First-principles data

PBEsol gives delta′-dititanium nitride an atomic volume of 12.3 Å^3/atom. As measured, it has a volume of 12.58 Å³/atom (diffraction).